crystal	space group	system	method	remark	result	lab value
MgZnSnO4	Cm, no. 8	-	PBEsol	doubtful	orientationally averaged effective hole mass (harmonic average) 1.865 m_e	-
RhCo7	P-6m2, no. 187	-	HSE06	-	average volume per atom 11.9 Å³ per atom	-
YFe2Ge2	I4/mmm, no. 139	fixed YPt2Ge2 cell	r²SCAN+rVV10	-	magnetization M 1.05 Bohr magnetons per atom	-
CrPd2Cu	Fmmm, no. 69	-	r²SCAN	-	magnetization M 0.00 Bohr magnetons per atom	-
Sc8Fe3RuPd4	I4/mmm, no. 139	P = 3 GPa	PET-MAD-S 1.6 (machine-learned potential)	-	average volume per atom 16.0 Å³ per atom	-
Hf2Zr7C6	P1, no. 1	-	PET-OMAD-S (machine-learned potential)	-	average volume per atom 15.2 Å³ per atom	-
Pt5S	C2/m	-	mBEEF	-	average DOS within approximately ±0.2 eV of the Fermi level 0.775 states/eV per atom	-
B2 RuAl	Pm-3m	-0.8% biaxial strain in the (110) plane	HSE06	-	average volume per atom 13.0 Å³ per atom	unstrained RuAl (Pm-3m): volume = 13.39 Å³/atom (diffraction)
beta-tungsten monoboride	-	-1.2% (001) biaxial strain	PBEsol	-	average volume per atom 10.1 Å³ per atom	unstrained WB (I41/amd): volume = 10.27 Å³/atom (diffraction)
MoVTe4	P-3m1, no. 164	(0001) plane strained biaxially by +2%, remaining dimensions unchanged	SCAN+rVV10	-	magnetization M 0.17 Bohr magnetons per atom	-
ordered Mg0.4Hg0.4Zn0.2Se	Imm2, no. 44	-	PBEsol	doubtful	mean clamped-ion dielectric constant 8.523; directionally averaged long-wavelength refractive index 2.919	-
Cu2CoI4	Fmm2, no. 42	+1.5% (001) biaxial strain	r²SCAN	-	largest atomic spin magnetic moment 2.399 μB; median photon energy of the optical transitions 5.378 eV; elastic strain energy 1.165 meV/atom; average in-plane stress (tensile positive) 0.417 GPa	-